DFT results

DD-RSH-CAM gives ordered AlP0.25Sb0.75 (space group No. 121) a calculated lowest direct bandgap of 1.655 eV.

r2SCAN predicts that ordered Cd0.25Zn0.75Se0.25Te0.75 (space group No. 160) (under an applied pressure of 4 GPa) has a calculated lowest direct bandgap of 1.595 eV.

DD-r2SCANH gives CdZn5SSe5 (space group No. 8) a calculated lowest direct bandgap of 2.818 eV.

In experiments on unstrained BeTe (zinc blende, F-43m), the smallest direct gap is 4.1 eV (300 K, optical reflection). SCAN predicts that B3 BeTe (+1.12% shear, axes [110] and [001]) has a calculated lowest direct bandgap of 3.874 eV.

HSE06 gives chalcopyrite CdSnSb2 (-2.4% isotropic strain within the (100) plane) a calculated lowest direct bandgap of 0.222 eV, an elastic strain energy of 7.919 meV/atom and a mean in-plane stress σ∥ (positive = tensile) of -1.553 GPa.

HISS+SOC predicts that RbKLiRhH6 (space group P3m1) has a calculated lowest direct bandgap of 5.077 eV.

When ZnSe0.5Te0.5 (alloy, F-43m) is measured, the band gap is 2.3 eV. LDA gives Zn2SeTe (space group P-4m2) a calculated lowest direct bandgap of 0.953 eV.

HSE12 predicts that Ge3Si (space group R3m) (+2% biaxial strain in the (0001) plane, other dimensions held) has a calculated lowest direct bandgap of 0.940 eV, an elastic strain energy of 11.26 meV/atom and a mean in-plane stress σ∥ (positive = tensile) of 4.099 GPa.

Experimentally, SiO2 (P42/mnm) has an optical gap of 8.75 eV (single crystal, 290 K, optical absorption threshold). optB88-vdW predicts that SiO2 (space group No. 9) has a calculated lowest direct bandgap of 5.973 eV.

HSE06 gives Ba2Y2AgAuSe2Te4 (space group Amm2) a calculated lowest direct bandgap of 1.912 eV and a directionally averaged hole effective mass (harmonic mean) of 0.321 m₀.

GLLB-SC gives Ca2PCl (space group R-3m) a calculated lowest direct bandgap of 3.389 eV.

LDA predicts that NaGeP (space group No. 186) has a calculated lowest direct bandgap of 1.158 eV.

HISS+SOC predicts that Pb2MgSe2Te (space group No. 71) has a calculated lowest direct bandgap of 1.338 eV.

PBEsol+D3(BJ) gives Ga2AlP3 (space group No. 156) (+1% isotropic strain within the (0001) plane) a calculated lowest direct bandgap of 1.752 eV.

GW (G0W0 from HSE06) predicts that NaNbF6 (space group No. 225) has a calculated lowest direct bandgap of 11.06 eV.

LDA gives KLi2F3 (space group Immm) (+1.6% biaxial strain in the (010) plane, other dimensions held) a calculated lowest direct bandgap of 6.705 eV.

r2SCAN gives Sn2TiS2Se4 (space group No. 164) a calculated lowest direct bandgap of 0.447 eV.

HSE12 predicts that YInCO (space group No. 166) has a calculated lowest direct bandgap of 1.544 eV, a directionally averaged hole effective mass (harmonic mean) of 0.287 m₀, a GH of 82.69 GPa, a Young's modulus E in the Hill approximation of 208.0 GPa, a C11 of 286.8 GPa and a C12 of 73.38 GPa.

HSE06 predicts that Zn6S2TeSe3 (space group No. 1) (+1.5% strain along the [001] axis, no transverse cell relaxation) has a calculated lowest direct bandgap of 2.369 eV.

DD-PBE0 gives Zr2Pt2GaSb (space group I-42d) (+0.8% uniaxial strain along [110]) a calculated lowest direct bandgap of 1.275 eV.

HSE06 gives Pd3ZnO6 (space group No. 65) a calculated lowest direct bandgap of 1.119 eV.

DD-r2SCANH predicts that Cs2RbAlF6 (space group No. 148) (fixed Cs2RbRhF6 cell) has a calculated lowest direct bandgap of 12.05 eV.

r2SCANh predicts that ordered In0.25Al0.75P0.75Sb0.25 (space group No. 156) has a calculated lowest direct bandgap of 1.222 eV.

HSE06 predicts that LuBi2O4Cl (space group No. 123) (fixed SmBi2O4Cl cell) has a calculated lowest direct bandgap of 2.789 eV.

HISS+SOC gives TiZrSnSe6 (space group R3) a calculated lowest direct bandgap of 1.229 eV.

DD-RSH-CAM predicts that CaHfSiO5 (space group No. 15) has a calculated lowest direct bandgap of 8.637 eV.

HISS predicts that ordered Cs0.5Rb0.5AuTeSe2 (space group No. 5) has a calculated lowest direct bandgap of 2.309 eV.

HSE06 gives AgCdAsO4 (space group No. 82) (fixed AgZnAsO4 cell) a calculated lowest direct bandgap of 2.972 eV.

When MgO (Fm-3m) is measured, the band gap is 7.8 eV (direct). r2SCAN0 gives h-MgO (space group P63/mmc) a calculated lowest direct bandgap of 6.192 eV.

WC predicts that ordered Sn0.5Ge1.5SiN4 (space group No. 160) has a calculated lowest direct bandgap of 2.061 eV.

HSE06 predicts that ZrOsIrAl (space group F-43m) has a calculated lowest direct bandgap of 1.109 eV.

revM06 predicts that ThOF2 (space group No. 59) has a calculated lowest direct bandgap of 9.036 eV.